Computed values

| crystal | space group | case | measured | method | remark | volume [Å³/atom] |
|---|---|---|---|---|---|---|
| CdGeO<sub>3</sub> | R-3c, no. 167 | -2% biaxial strain in the (0001) plane | unstrained CdGeO3 (C2/c): volume 13.41 Å³/atom (diffraction) | MACE-MPA-0 (machine-learned potential) | - | 10.5 |
| In3GaSe3S | P3m1 | - | - | LDA | - | 26.5 |
| Co<sub>4</sub>GeMg | P-6m2, no. 187 | at 5 GPa | - | MACE-MPA-0 (machine-learned potential) | - | 11.8 |
| BrCaMnP | P4/mmm, no. 123 | - | - | PBEsol | not the ground state | 22.1 |
| hcp La | - | +3% biaxial strain in the (0001) plane | unstrained La (Fm-3m): volume 37.03 Å³/atom (diffraction) | PBE | - | 39.5 |
| O<sub>6</sub>Pb<sub>2</sub>TiZr | P4mm, no. 99 | -3.6% biaxial strain in the (110) plane | - | PET-MAD-S 1.6+D3(BJ) (machine-learned potential) | - | 12.9 |
| CaS3 | Pmm2 | at 0.5 GPa | - | LAK | doubtful: the k-mesh, or the interpolation on it, may be too coarse | 21.9 |
| O<sub>4</sub>SiTi | Pmn2<sub>1</sub>, no. 31 | - | - | PBEsol | - | 9.1 |
| Ir<sub>2</sub>NiPtSi<sub>4</sub> | Pm, no. 6 | -1.6% biaxial strain in the (100) plane | - | PBE | - | 14.0 |
| AlGa<sub>2</sub>O<sub>6</sub>Sc | R3, no. 146 | R3 order with 12% unlike pairs | - | PBEsol | - | 9.9 |
| Ni<sub>2</sub>Pd | C2/c, no. 15 | +1.6% biaxial strain in the (010) plane | - | PET-OMat-S (machine-learned potential) | - | 12.6 |
| C<sub>5</sub>HfTa<sub>3</sub>W | Imm2, no. 44 | - | - | PET-MAD-S 1.6 (machine-learned potential) | - | 11.2 |
| hcp Rh | P6<sub>3</sub>/mmc, no. 194 | -1% uniaxial strain along [0001] | unstrained Rh (Fm-3m): volume 13.75 Å³/atom (diffraction) | r2SCAN | - | 13.8 |
| Ga<sub>2</sub>GeTe<sub>4</sub> | R-3m, no. 166 | - | - | LDA | - | 25.9 |
| O<sub>3</sub>SiZn | C2/m, no. 12 | +1% uniaxial strain along [010] | unstrained O3SiZn (C2/c): volume 11.05 Å³/atom (diffraction) | PBE | - | 9.9 |
| MgZnIn4O8 | F-43m | - | - | SevenNet-0 (machine-learned potential) | - | 13.3 |
| NbP<sub>4</sub> | P4/mmm, no. 123 | - | - | PBE | - | 16.8 |
| TaW<sub>2</sub> | Fmmm, no. 69 | +1.2% uniaxial strain along [001] | - | MACE-MPA-0 (machine-learned potential) | - | 16.8 |
| Sn | P6<sub>3</sub>/mmc, no. 194 | - | Sn (I41/amd): volume 27.05 Å³/atom (diffraction) | LDA | - | 34.3 |
| AgCuIn | I4mm, no. 107 | +0.5% uniaxial strain along [001] | - | PBEsol | - | 16.5 |
| Sr2CoMoO6 | Fm-3m, No. 225 | - | - | PBEsol | - | 12.0 |
| GeSc<sub>4</sub>Te<sub>7</sub> | P-3m1, no. 164 | - | - | PBE+D2 | - | 28.8 |
| CoNi<sub>3</sub> | Cmmm, no. 65 | +1% biaxial strain in the (001) plane | - | MACE-MPA-0 (machine-learned potential) | - | 11.1 |
| cubic Laves phase Al<sub>2</sub>La | Fd-3m, no. 227 | - | - | PW91 | - | 22.7 |
| ordered Sn<sub>0.375</sub>Ge<sub>0.625</sub> | Pm, no. 6 | at 1 GPa | - | PET-OMat-S (machine-learned potential) | - | 27.9 |
| K2Te | Fm-3m | at 1 GPa | K2Te (Fm-3m) at ambient pressure: volume 45.15 Å³/atom (diffraction) | PET-OMAD-S (machine-learned potential) | - | 41.4 |
| SSe<sub>8</sub>TeZn<sub>10</sub> | Cm, no. 8 | - | - | Stillinger-Weber (force field) | - | 23.1 |
| N<sub>3</sub>Sc<sub>2</sub>Y | P-3m1, no. 164 | -1% uniaxial strain along [0001] | - | PET-OMat-S+D3(BJ) (machine-learned potential) | - | 12.2 |
| PdNi | R-3m | - | - | SevenNet-l3i5 (machine-learned potential) | - | 13.4 |
| B<sub>4</sub>Cr<sub>3</sub> | Immm, no. 71 | +1.5% biaxial strain in the (100) plane | unstrained B4Cr3 (Immm): volume 8.20 Å³/atom (diffraction) | PBEsol | - | 8.0 |
| ordered Si<sub>0.5</sub>Ge<sub>0.125</sub>Sn<sub>0.375</sub> | Cm, no. 8 | +1.2% biaxial strain in the (001) plane | - | PBE | - | 26.6 |
| BiLi<sub>2</sub>S<sub>4</sub>Sb | Pmma, no. 51 | at 1.5 GPa | - | PET-OMat-S (machine-learned potential) | - | 20.6 |